Measurements on Pd3Fe (Pm-3m) find a bulk modulus of 183 GPa (atomically ordered cubic (Cu3Au type), high-pressure powder neutron diffraction).
Q: What does r2SCAN give for L12 Pd₃Fe?
A: The modulus of rigidity is 73.3 GPa, the Young's modulus is 195 GPa, the Poisson coefficient is 0.33, the mass per unit volume is 10.8 g/cc, the K is 187 GPa and the universal elastic anisotropy index is 0.76.

Task: estimate the r2SCAN+rVV10 result for C₂₈H₂₀N₂O₄ in No. 2.
Answer: conduction-band effective mass at 8° from the a axis 4.5 m_e and electron effective mass at 8° from the b axis 14 m_e

Q: What does r2SCAN give for GaCo₄Nb in No. 216?
A: The average partial charge on niobium by Bader partitioning is 1.13 e, the average partial charge on cobalt by Bader partitioning is -0.30 e and the average partial charge on gallium by Bader partitioning is 0.09 e.

Q: What does r2SCAN give for V₂PaLaO₈ in No. 82?
A: The ab-plane effective electron mass is 3.9 m_e and the electron effective mass along the c axis is 5.1 m_e.

Q: What does r2SCAN + spin-orbit coupling give for AlLi₃GeO₅ in No. 33?
A: The spin splitting ΔEVB is 0.00 meV and the conduction-band spin splitting is 0.00 meV.

Q: What does r2SCAN give for Ir₄RhCa₂B₄ in No. 69?
A: The Ca 3d contribution to N(EF) in states per eV per Ca atom is 0.17, the Rh 4d contribution to N(EF) in states per eV per Rh atom is 0.35, the Ir 5d contribution to N(EF) in states per eV per Ir atom is 0.40 and the B 2p contribution to N(EF) in states per eV per B atom is 0.33.

Task: estimate the r2SCAN+rVV10 result for Ba₄NaGe₃S₁₀Cl in No. 173.
Answer: shortest Ge–S bond length 2.16 Å, shortest Na–S bond length 2.76 Å, shortest Na–Cl bond length 2.89 Å and shortest Ba–S bond length 2.93 Å

Q: What does r2SCAN give for ZnPdCa in No. 12?
A: The unscreened plasma energy of the conduction electrons is 4.87 eV, the smallest principal Drude plasma energy ħω_p is 4.11 eV, the lowest plasmon energy is 7.16 eV, the plasmonic figure of merit −ε′/ε″ at 633 nm is 0.69, the αs (opaque sample) is 35 % and the luminous transmittance T_lum for a 10 nm thin film is 34 %.